Simulation summary

DFT (r2SCAN) predicts that cubic FePd3H (space group #221) has a density of 10.29 g/cc, an energy above the lowest-energy combination of other phases of 15 meV per atom, an E_coh per atom of 3.99 eV per atom and a density of states at the Fermi level of 0.26 per eV per atom.
r²SCAN with independent particles and HSE06's gap, at long wavelengths gives monoclinic RhSbAs (space group #14) (gap: HSE06, wavelength: 589, thickness: 500) an independent-particle refractive index in the long-wavelength limit of 4.83 and a long-wavelength birefringence in the independent-particle approximation of 0.408.
r²SCAN+rVV10 predicts that CsLi(N3)2 (space group P21/c) has a volume of 17.7 Å^3/atom.
phonons alone in PBEsol, at 300 K predicts that NaCl-type PaN has an electron MFP at 300 K of 43.7 nm.
r²SCAN+rVV10 gives BaSe3 (space group P-421m) a static dielectric constant κ of 13.3.
DFT (r2SCAN) predicts that rhombohedral BaNi2Ge (space group #166) has an intrinsic (phonon-limited) resistivity along the easy transport direction at 300 K of 13.59 uOhm cm, a resistivity anisotropy ρ_max/ρ_min of 13.33, a ρ_ph(77 K) from Ziman's formula with r2SCAN of 3.64 uOhm cm, a r2SCAN relative temperature coefficient of the electron-phonon resistivity, d(ln ρ)/dT, at 300 K of 0.35 % per K, an electron transport lifetime τ_tr at 300 K (Drude model, r2SCAN) of 10.1 fs and a r2SCAN plasma frequency of 4.95 eV.
r²SCAN+rVV10 gives trigonal Si2PF11 (space group #156) an E_f of -3.14 eV per atom.
r²SCAN, without spin-orbit coupling predicts that hexagonal CaIn2N2 (space group #194) has an electron effective mass m* of 0.14 m_e.
DFT (r2SCAN) gives monoclinic Te6O11Cl2 (space group #4) a volume of 17.7 Å^3/atom. Experiment gives Te6O11Cl2 (P21/m) a volume of 16.12 Å³/atom (diffraction).
DFT (r2SCAN) gives cubic Ra2SmBiO6 (space group #225) a shear modulus G of 70 GPa and a Young's modulus E of 177 GPa.
DFT (r2SCAN) gives rhombohedral LiNi2Al4 (space group #166) a r2SCAN plasma frequency of 7.36 eV, a r2SCAN square-wire resistivity ρ (w = 8 nm, T = 300 K) of 15.3 uOhm cm, a ρ_ph(77 K) from Ziman's resistivity formula of 0.61 uOhm cm, a r2SCAN relative temperature coefficient of the electron-phonon resistivity, d(ln ρ)/dT, at 300 K of 0.40 % per K, an electron transport lifetime τ_tr at 300 K (Drude model, r2SCAN) of 15.2 fs and a resistivity anisotropy ρ_max/ρ_min (r2SCAN) of 1.22.
DFT-PBEsol predicts that TcRuAl2 (space group P4/nmm) has an E_f of -0.55 eV per atom.
r²SCAN, for the best-conducting or the mean polarisation predicts that tetragonal CsPt4Si4 (space group #97) has an interband onset energy (interband ε₂ = 1, best-conducting or average polarisation) of 0.34 eV and a lowest plasmon excitation energy (polarization-averaged or polarized along the best-conducting direction) of 21.88 eV.
G₀W₀@r²SCAN, before the exciton gives monoclinic GeH2·NH3·H2O (space group #4) a calculated E_g (G0W0, no excitonic correction) of 4.93 eV.
r²SCAN+rVV10 predicts that tetragonal CsCaAs (space group #129) has an E_f of -1.08 eV per atom.
DFT (r2SCAN) gives Ba3O2Te (space group Immm) a density of 5.49 g/cc, an energy above the lowest-energy combination of other phases of 17 meV per atom and an E_coh per atom of 4.89 eV per atom.